monoclinic Cu₄Cd₂SnSiS₂Se₆ (No. 8) by HSE => theoretical band gap E_g 1.2 eV
ZrNbSn (I4/mmm), (100) surface, 8.0 Å film by rMS-RPBEl => theoretical band gap E_g 0.0 eV
tetragonal NbCu₂Zn₃ (No. 123), (110) facet, d_slab = 6.0 Å by LDA => theoretical band gap E_g 0.0 eV
monoclinic In₃Se (No. 12) by BLYP => theoretical band gap E_g 0.0 eV
monoclinic Ga₈Al₃ (No. 12), (100) facet, d_slab = 4.3 Å by PBEsol+SOC => theoretical band gap E_g 0.0 eV
rhombohedral lead hafnate (PbHfO₃) (No. 148), (112̄0) facet, d_slab = 11.3 Å by HSE => theoretical band gap E_g 4.4 eV; vs expt.: bulk PbHfO3 (perovskite, Pbam): band gap = 3.4 eV (optical measurement)
orthorhombic ScVSb (No. 62), (001) facet, d_slab = 12.6 Å by GGA-PBEsol => theoretical band gap E_g 0.0 eV
tetragonal TaIr₂Cu (No. 139), (100) facet, d_slab = 7.9 Å by GGA-PBEsol => theoretical band gap E_g 0.0 eV
La2ZnPtO6 (R-3), (11-20) surface, 8.5 Å film by GGA-PBEsol => theoretical band gap E_g 0.6 eV
orthorhombic HfZr₃N₂ (No. 38), (010) facet, d_slab = 3.8 Å by HSE => theoretical band gap E_g 0.0 eV
tetragonal CaCuSn (No. 129), (100) facet, d_slab = 6.7 Å by SOGGA => theoretical band gap E_g 0.0 eV
tetragonal MnCoPd₂Ni₈ (No. 107) by MS-B86bl => theoretical band gap E_g 0.0 eV
monoclinic TiMoSe₄ (No. 8), nanosheet, 1L nanosheet by r²SCAN+D3(BJ) => theoretical band gap E_g 0.0 eV
tetragonal Ag₂CuInS₄ (No. 82), (100) facet, d_slab = 14.0 Å by HSEsol => theoretical band gap E_g 0.0 eV
Y2PtIn (P4/mmm) by r²SCAN => theoretical band gap E_g 0.0 eV
monoclinic InAl₂Sb₃ (No. 5) by HSE => theoretical band gap E_g 1.5 eV